ThOsSi3 in I4mm / r²SCAN / calculated bandgap energy: 0.00 eV
A15 Ti3Hg in Pm-3n, #223 / r²SCAN / volume: 17.3 Å^3/atom; vs lab value: volume 17.44 Å³/atom (diffraction)